First-principles data

Calculations on TiVRuC (P3̄m1) with MACE-MPA-0 (machine-learned potential) (remark: without LO-TO splitting) yield a highest Γ-point phonon frequency of 564 cm⁻¹.

With PET-OMAD-S (machine-learned potential), we obtain for NbTi₃Ge₂ (I4mm) (remark: without LO-TO splitting) a highest Γ-point phonon frequency of 341 cm⁻¹.

With r2SCAN, we obtain for GeTiO₄ (Cmmm) (remark: without LO-TO splitting) a highest Γ-point phonon frequency of 826 cm⁻¹.

With PBEsol, we obtain for HgSbOSe (C2) (remark: without LO-TO splitting) a highest Γ-point phonon frequency of 484 cm⁻¹.

With HSE06, we obtain for Mg2Zn3S4Te (R3m) (+0.75% biaxial strain in the (0001) plane) (remark: without LO-TO splitting) a highest Γ-point phonon frequency of 397 cm⁻¹.

Calculations on Ni₄Zn₃Al (I4/mmm) (P = 7.5 GPa) with HSE03 (remark: without LO-TO splitting) yield a highest Γ-point phonon frequency of 347 cm⁻¹.

With r2SCAN, we obtain for RbHS (P21/m) (on the lattice of CsHS) (remark: without LO-TO splitting) a highest Γ-point phonon frequency of 2654 cm⁻¹.

With r2SCAN, we obtain for HgMoO₄ (C2/c) (remark: without LO-TO splitting) a highest Γ-point phonon frequency of 932 cm⁻¹.

With r2SCAN, we obtain for Mg4PdTl (I422) (remark: without LO-TO splitting) a highest Γ-point phonon frequency of 258 cm⁻¹.

Calculations on LaTiIr₂Ga (I4̄m2) with PET-MAD-S 1.6 (machine-learned potential) (remark: without LO-TO splitting) yield a highest Γ-point phonon frequency of 235 cm⁻¹.

With r2SCAN, we obtain for IrPt (P4/nmm) (on the lattice of FePt) (remark: doubtful: it relaxed to a cell whose proportions differ from the given one's by over 8%; without LO-TO splitting) a highest Γ-point phonon frequency of 224 cm⁻¹.

With PBEsol, we obtain for ordered Si₀.₅Ge₀.₅ (Pmma) (remark: without LO-TO splitting) a highest Γ-point phonon frequency of 480 cm⁻¹. Measurements on Si0.5Ge0.5 (diamond-type random alloy, Fd-3m) find a highest zone-centre phonon of 490 cm⁻¹ (film, 300 K, Raman scattering).

Calculations on RaCaSe₂ (R3̄m) with HSE06 (remark: without LO-TO splitting) yield a highest Γ-point phonon frequency of 198 cm⁻¹.

With HSE06, we obtain for Ti₃NiN (Cmcm) (fixed Zr₃NiN cell) (remark: without LO-TO splitting) a highest Γ-point phonon frequency of 401 cm⁻¹.

Calculations on LaRhNiGa₂ (I4̄m2) with PBEsol (remark: without LO-TO splitting) yield a highest Γ-point phonon frequency of 265 cm⁻¹.

Calculations on In2Al3P4Sb (R3m) (-1% biaxial strain in the (11-20) plane) with HSE06 (remark: without LO-TO splitting) yield a highest Γ-point phonon frequency of 459 cm⁻¹.